Li2ThGeSe4 (P2/m) was studied in PET-MAD-S 1.6 (machine-learned potential), where its shear modulus (Hill average) equals 26.15 GPa, its Young's modulus (Hill average) equals 64.80 GPa, its Poisson's ratio (Hill average) equals 0.239, its longitudinal speed of sound in a polycrystal equals 3.683 km/s, its transverse speed of sound in a polycrystal equals 2.158 km/s and its elastic Debye temperature equals 248.9 K.

Mn₂RhB₂ (No. 65) (sheared by +3% between the [010] and [001] axes) was studied in PBEsol+SOC, where its density of states within about 0.2 eV of the Fermi level equals 0.679 states/eV per atom, its largest spin moment on one atom equals 2.538 μB and its largest orbital moment on one atom, in size equals 0.032 μB.

Within B1WC, RbMgBi (P4/nmm) (-1.5% biaxial strain in the (110) plane) is found to have a volume of 34 Å³/atom.

Within PBEsol, Sr2MgAlIn2 (Cm) (+2.25% uniaxial strain along [010]) is found to have a volume of 28 Å³/atom.

NbRhNi₂ (No. 123) was studied in SevenNet-l3i5 (machine-learned potential), where its formation energy equals -0.3 eV/atom.

ordered BeS₀.₅Se₀.₅ (No. 115) (at 1.5 GPa) was studied in HSE06, where its lowest optical phonon at the zone centre (negative if imaginary) equals 193.0 cm⁻¹.

ordered AlP₀.₅As₀.₂₅Sb₀.₂₅ (No. 160) (at 4 GPa) was studied in r²SCAN, where its theoretical smallest direct gap equals 1.189 eV.

SrMgS₂O₈ (No. 148) was studied in r2SCAN+D3(BJ), where its theoretical smallest direct gap equals 7.229 eV.

Within HSE06, Ba2MgZnGe2 (P-4m2) is found to have a theoretical band gap of 0.0 eV.

Within HISS, Al₂STe₂ (No. 44) (fixed Ga₂STe₂ cell) is found to have a theoretical band gap of 3.5 eV.

HfTa₄ (No. 12) was studied in MACE-MPA-0 (machine-learned potential), where its shear modulus (Hill average) equals 25.63 GPa, its Young's modulus (Hill average) equals 73.12 GPa, its Poisson's ratio (Hill average) equals 0.426, its longitudinal speed of sound in a polycrystal equals 3.564 km/s, its transverse speed of sound in a polycrystal equals 1.276 km/s and its elastic Debye temperature equals 161.7 K. Experiment gives Ta0.8Hf0.2 (alloy, Im-3m) a Debye temperature of 256.2 K (calorimetric, low-temperature specific heat).

Within PBEsol, VIr₂Zn (No. 123) (at 4 GPa) is found to have a volume of 13 Å³/atom.

MgLaCuP2 (P3m1) was studied in HSE06, where its elastic Debye temperature equals 386.0 K.

silver aluminium diselenide (AgAlSe₂) (No. 166) was studied in HISS, where its theoretical band gap equals 2.2 eV. Measurements on AgAlSe2 (chalcopyrite, I-42d) find a band gap of 2.55 eV.

Within r2SCAN+D3(BJ), TiCuB (No. 63) (biaxially strained by -1.5% in the (001) plane) is found to have a density of states within about 0.2 eV of the Fermi level of 0.320 states/eV per atom, an energy relative to the unstrained cell of 6.224 meV/atom and a mean in-plane stress, positive in tension of -6.373 GPa.

Within vdW-DF3-opt2, RhCuAl₂ (No. 225) is found to have a lowest optical phonon at the zone centre (negative if imaginary) of 131.7 cm⁻¹.

Within LDA, MnIr3 (P4/mmm) (remark: not the ground state) is found to have a density of states within about 0.4 eV of the Fermi level of 1.050 states/eV per atom and a largest spin moment on one atom of 1.835 μB.

Within LMBJ, ordered MgS₀.₅Se₀.₅ (No. 122) (biaxially strained by -1% in the (001) plane) is found to have a theoretical band gap of 4.5 eV.

CsHHfF₆ (No. 1) was studied in PBEsol (remark: without LO-TO splitting), where its highest zone-center phonon frequency equals 1549 cm-1.

RhNi₃ (No. 139) was studied in r2SCAN+rVV10, where its volume equals 11 Å³/atom.

Within HSE06, ordered In₀.₅Ga₀.₅O (No. 15) is found to have a theoretical band gap of 0.0 eV.

K₂RbBiF₆ (No. 146) (biaxially strained by +3% in the (112̄0) plane) was studied in PBEsol, where its energy relative to the unstrained cell equals 3.639 meV/atom and its mean in-plane stress, positive in tension equals 0.909 GPa.

PdPt₅Ag₂ (No. 71) (+0.8% strain applied along the [001] axis) was studied in PET-OMat-S (machine-learned potential), where its lowest optical phonon at the zone centre (negative if imaginary) equals 67.16 cm⁻¹.

ordered In₁.₅Ga₁.₅N₂Sb (No. 156) was studied in PET-MAD-S 1.6 (machine-learned potential), where its volume equals 19 Å³/atom.

Within PBEsol+SOC, CoCu₂In (No. 123) (fixed PdCu₂In cell) is found to have a density of states within about 0.2 eV of the Fermi level of 0.800 states/eV per atom, a largest spin moment on one atom of 0.726 μB and a largest orbital moment on one atom, in size of 0.068 μB.

Sr₂Cu₂InSi (No. 99) (fixed Sr₂Ir₂InSi cell) was studied in PBEsol, where its density of states within about 0.2 eV of the Fermi level equals 0.540 states/eV per atom, its Drude plasma energy (mean over directions) equals 4.042 eV, its Drude plasma energy (in the basal plane) equals 4.697 eV, its Drude plasma energy (along c) equals 2.211 eV, its resistivity times mean free path, ρλ (mean over directions) equals 15.99 10⁻¹⁶ Ω m² and its resistivity times mean free path, ρλ (in the basal plane) equals 11.90 10⁻¹⁶ Ω m².

SrCu₃Si₂ (No. 191) was studied in PBEsol, where its resistivity times mean free path, ρλ (in the basal plane) equals 12.53 10⁻¹⁶ Ω m², its resistivity times mean free path, ρλ (along c) equals 9.469 10⁻¹⁶ Ω m², its Poisson's ratio (Hill average) equals 0.277, its longitudinal speed of sound in a polycrystal equals 5.314 km/s, its transverse speed of sound in a polycrystal equals 2.953 km/s and its elastic Debye temperature equals 391.1 K.

Within ωB97X, Sr3BaS4 (P4/mmm) is found to have a theoretical band gap of 7.9 eV.

Within HSE03+SOC, HfCuPd₃Zn (No. 160) is found to have a theoretical band gap of 0.0 eV.

indium mononitride (InN) (No. 216) (+2% strain applied along the [110] axis) was studied in SOGGA11, where its energy relative to the unstrained cell equals 2.112 meV/atom and its uniaxial stress, positive in tension equals 2.162 GPa.

Within mBEEF, YPt₆B₂ (No. 191) (remark: doubtful: it includes the strain energy of another functional's geometry) is found to have a formation energy of -0.8 eV/atom.

Within HSE06, CdZn3S3Te (P3m1) (at 0.5 GPa) (remark: without LO-TO splitting) is found to have a highest zone-center phonon frequency of 335 cm-1.